With DFT-HSE06, we obtain for the (11-20) surface of YScCTe [P63mc] (9.2 Å film) a theoretical Eg^dir of 1.079 eV. With HSEsol+SOC, we obtain for the (0001) surface of In2Se [P63/mmc] (5.6 Å film) a theoretical Eg^dir of 1.344 eV. With DFT (LDA), we obtain for a (112̄0) slab of CuPt-ordered InGaSb₂ (thickness t = 8.9 Å) a theoretical Eg^dir of 0.811 eV. Measurements on bulk Ga0.5In0.5Sb (alloy, F-43m) find a band gap of 0.34 eV. With DFT-HSE06, we obtain for orthorhombic Ba₂CdBi₂ [#36] a theoretical Eg^dir of 0.450 eV. With HSE06+D3, we obtain for rhombohedral CaMgSbI [#166] a theoretical Eg^dir of 2.737 eV and a reciprocal of the direction-averaged inverse hole effective mass of 0.420 mₑ. With DFT-HSE06, we obtain for the (001) surface of LiInSi2O6 [C2/c] (10.1 Å film) a theoretical Eg^dir of 3.459 eV. With HSE06+D3(BJ), we obtain for an isolated sheet of monoclinic CaThI₆ [#12] (thickness of 3 layers) a theoretical Eg^dir of 3.680 eV. With DFT-HSE06, we obtain for monoclinic Mg₂BN₂Br [#15] a theoretical Eg^dir of 5.099 eV. Calculations on a (100) slab of tetragonal Cd₄AsSe₂I [#121] (thickness t = 15.6 Å) with HISS yield a theoretical Eg^dir of 1.941 eV. With DFT (LDA), we obtain for a sheet of In6TeS3Se2 [Cm] (1 layer) a theoretical Eg^dir of 1.333 eV. Calculations on the (100) surface of Sr2ZnPAs [P21/m] (14.1 Å film) with DFT-HSE06 yield a theoretical Eg^dir of 1.072 eV. Calculations on a (11-20) film of RbNaTlBi (about 11 Å thick (on the ordered crystal's own axes), with K for the outermost Na) with DFT-HSE06 yield a theoretical Eg^dir of 1.120 eV. Calculations on orthorhombic YTaN₂O [#26] with vdW-DF3-opt2 yield a theoretical Eg^dir of 2.642 eV. In experiments on YTaN2O (alloy, Pnma), the band gap is 2.1 eV (diffuse reflectance). With DFT-PBEsol, we obtain for tetragonal NaMg₂AlS₄ [#121] a theoretical Eg^dir of 3.285 eV. Calculations on a (100) slab of tetragonal magnesium selenate [#82] (thickness t = 8.1 Å) with N12-SX yield a theoretical Eg^dir of 6.007 eV. Calculations on a (112̄0) slab of hexagonal YbHgSn [#186] (thickness t = 7.2 Å) with DFT-HSE06 (remark: doubtful) yield a theoretical Eg^dir of 0.303 eV.